ZnGeN2 (P-6m2, #187), at a pressure of 1 GPa
functional: vdW-DF-cx
volume: 12.4 Å³/atom
experimental value: ZnGeN2 (Pna21) at ambient pressure: volume 11.40 Å³/atom (diffraction)

ordered In0.25Ga0.75P (R3m, #160), +1.2% strain applied along the [1-100] axis
functional: DFT-PBE
volume: 22.4 Å³/atom

A-type Lu2O3 (P-3m1, #164)
functional: WC
volume: 12.0 Å³/atom
experimental value: Lu2O3 (I213): volume 13.94 Å³/atom (diffraction)

TlGaSSe (P-6m2, #187), +1% strain applied along the [1-100] axis
functional: PBE+D3(BJ)
volume: 26.1 Å³/atom

ordered Ta0.5Nb0.5P (Imm2, #44), +3% (100) biaxial strain
functional: DFT-PBEsol
volume: 16.1 Å³/atom

PbCd5S2Se4 (Cm, #8), +1.5% strain applied along the [010] axis
functional: DFT-PBEsol
volume: 28.6 Å³/atom

ordered Ge0.25Si0.75 (R3m, #160)
functional: PET-OMAD-S (machine-learned potential)
volume: 20.6 Å³/atom

Li2O (Fm-3m), +1.6% biaxial strain in the (111) plane
functional: rigid-ion Morse (force field)
volume: 8.4 Å³/atom
experimental value: unstrained Li2O (Fm-3m): volume 8.26 Å³/atom (diffraction)

MnFe2Pd2Ni7 (Pmm2, #25), -0.8% strain applied along the [010] axis
functional: SevenNet-l3i5 (machine-learned potential)
volume: 12.0 Å³/atom

ordered InP0.5Sb0.5 (R3m, #160)
functional: PBE+D3
volume: 30.9 Å³/atom

Ti2CoCu (P4/mmm, #123)
functional: DFT-PBEsol
volume: 13.3 Å³/atom

TaNb2N3 (Immm), at 4 GPa
functional: DFT-r2SCAN
volume: 10.6 Å³/atom

TiS (P-6m2), +1% uniaxial strain along [0001]
functional: PET-OMAD-S (machine-learned potential)
volume: 14.4 Å³/atom
experimental value: unstrained TiS (R-3m): volume 14.86 Å³/atom (diffraction)

L12 FePd3 (Pm-3m, #221)
functional: r2SCAN+rVV10
volume: 14.3 Å³/atom

InBP2 (P3m1, #156), +2% strain applied along the [0001] axis
functional: MACE-MPA-0 (machine-learned potential)
volume: 18.2 Å³/atom

PbZnSe2 (P-6m2, #187), at a pressure of 2 GPa
functional: DFT (LDA)
volume: 27.2 Å³/atom

CsSn2PCl6 (P4/mmm, #123)
functional: PET-OMAD-S (machine-learned potential)
volume: 30.4 Å³/atom

InN, +1% (0001) biaxial strain
functional: DFT-PBEsol
volume: 15.7 Å³/atom
experimental value: unstrained InN (P63mc): volume 15.39 Å³/atom (diffraction)

stishovite (SiO2) (P42/mnm, #136)
functional: WC
volume: 7.9 Å³/atom
experimental value: volume 7.75 Å³/atom (diffraction)

ordered In0.25Ga0.75N (P3m1, #156)
functional: DFT-r2SCAN
volume: 12.4 Å³/atom

ordered In0.5Ga0.5N (R3m, #160), +2.25% (0001) biaxial strain
functional: GFN1-xTB (tight binding)
volume: 15.4 Å³/atom

ordered Al0.2Sc0.8N (I4/m, #87)
functional: PET-MAD-S 1.6 (machine-learned potential)
volume: 10.7 Å³/atom

SnPbTeSe (P1, #1)
functional: DFT-PBE
volume: 32.5 Å³/atom

wurtzite ZnO (P63mc), +1.5% biaxial strain in the (0001) plane
functional: MACE-MPA-0 (machine-learned potential)
volume: 12.6 Å³/atom
experimental value: unstrained ZnO (P63mc): volume 11.90 Å³/atom (298 K, diffraction)